Simulation summary

Experimentally, unstrained TlInTe2 (I4/mcm) has a band gap of 0.86 eV (indirect). Within GLLB-SC, tetragonal TlInTe2 (I4/mcm) (+4.5% shear strain between [100] and [001]) is found to have a computed band gap of 1.22 eV.

Ta3O7F (Cmmm) was studied in LDA, where its computed band gap equals 2.11 eV.

Experiment gives AlN (2H, P63mc) a band gap of 6.2 eV (direct). aluminum nitride (AlN) (P-6m2, No. 187) was studied in GW (G₀W₀@PBEsol), where its computed band gap equals 3.05 eV.

In the lab, Ga4PAs3 (alloy, F-43m) shows a band gap of 1.72 eV (film, photoluminescence). Ga4PAs3 (Pm) was studied in HSE06@PBE, where its computed band gap equals 1.50 eV.

Within r²SCAN+SOC, Sb1 Sc1 Te3 (P3m1, No. 156) is found to have a computed band gap of 0.80 eV.

Within LDA, ordered Si2.5Ge0.5N4 (Cc, No. 9) is found to have a computed band gap of 4.52 eV.

Nb2 Se5 (Cmmm, No. 65) was studied in r2SCAN, where its computed band gap equals 0.00 eV.

Mg4H2O5 (P-3m1) (+1.5% uniaxial strain along [1-100], other dimensions held) was studied in HSE06@PBE, where its computed band gap equals 6.01 eV.

Within PBEsol, RbNiF3 (Pm-3m) is found to have a computed band gap of 1.32 eV.

Within GLLB-SC, Al2Ga2P3As (Pm) (at 2 GPa) is found to have a computed band gap of 2.03 eV.

Al2B2N3Sb (Amm2) (at 16 GPa) was studied in PBE, where its computed band gap equals 0.00 eV.

Within PBE, Bi2 O8 P1 Ta1 (Cm, No. 8) is found to have a computed band gap of 2.74 eV.

Ba1 O6 Pb1 Sn2 (P4/mmm, No. 123) (under 10 GPa) was studied in PBEsol, where its computed band gap equals 1.78 eV.

Within TPSS, C2 Ge2 Hf1 Si3 (P3m1, No. 156) is found to have a computed band gap of 0.00 eV.

As measured, CdF2 (Fm-3m) has a band gap of 8.0 eV (approximate value). Within GW (G₀W₀@PBE), fluorite cadmium fluoride (Fm-3m, No. 225) is found to have a computed band gap of 5.48 eV.

Within r2SCAN, ordered Ge0.25Si0.75 (P3m1, No. 156) is found to have a computed band gap of 0.62 eV.

Within LDA, Br1 Cl1 Ti1 (P4/nmm, No. 129) is found to have a computed band gap of 0.45 eV.

TaSbO5 (I4mm) was studied in PBE0, where its computed band gap equals 4.25 eV.

Ag3 Pd3 Sn2 (P4mm, No. 99) (under 10 GPa) was studied in rev-vdW-DF2, where its computed band gap equals 0.00 eV.

Measurements on PbSnO3 (Fd-3m) find a band gap of 2.8 eV (powder, UV-vis diffuse reflectance). Within PBE0@PBE, cubic perovskite lead metastannate is found to have a computed band gap of 3.69 eV.

Zn3TeO6 (R3) (-1.2% biaxial strain in the (0001) plane) was studied in HSE06@PBE, where its computed band gap equals 3.13 eV.

Experiment gives HfO2 (phase not stated) a band gap of 5.8 eV. HfO2 (P3221) was studied in PBE, where its computed band gap equals 4.52 eV.

Co1 Fe1 Ni2 (Pmma, No. 51) ((001)-plane biaxial strain: -0.8%) was studied in PBEsol, where its computed band gap equals 0.00 eV.

Within GW (G₀W₀@PBE), Br2 Li4 Sr1 Te2 (P4/mmm, No. 123) is found to have a computed band gap of 3.87 eV.

When CaF2 (fluorite, Fm-3m) is measured, the band gap is 12.0 eV. CaF2 (P42/mnm) was studied in GW (G₀W₀@PBE), where its computed band gap equals 10.27 eV.

Ag1 Cl6 K2 Lu1 (Fm-3m, No. 225) (under 1 GPa) was studied in PBE+D3(BJ), where its computed band gap equals 3.52 eV.

zinc silicon nitride (ZnSiN2) (R3m, No. 160) ((0001)-plane biaxial strain: +1%) was studied in PBE0@PBE, where its computed band gap equals 2.65 eV.

Experimentally, Si0.5Ge0.5 (alloy, amorphous) has an optical gap of 1.45 eV (film, hydrogenated a-Si,Ge:H, about 50 at.% Ge, glow discharge, Tauc plot). wurtzite Si0.5Ge0.5 (P63mc, No. 186) was studied in HSE06@PBE, where its computed band gap equals 0.97 eV.

Hf1 O9 Sr3 Zr2 (P4/mmm, No. 123) (ε = +2% along [001], all other strain components zero) was studied in HSE06@PBE, where its computed band gap equals 5.18 eV.

F6 K3 Sc1 (Fm-3m, No. 225) (fixed K3GaF6 cell) was studied in PBEsol, where its computed band gap equals 6.59 eV.

As measured, unstrained HfN (Fm-3m) has a band gap of 0 eV (a metal, no gap). Within TPSS, rock-salt HfN (Fm-3m) (+2.4% biaxial strain in the (001) plane) is found to have a computed band gap of 0.00 eV.

Ge4 Hf1 N8 Si1 (R3m, No. 160) ((10-10)-plane biaxial strain: -0.8%) was studied in HSE06@PBE, where its computed band gap equals 3.24 eV.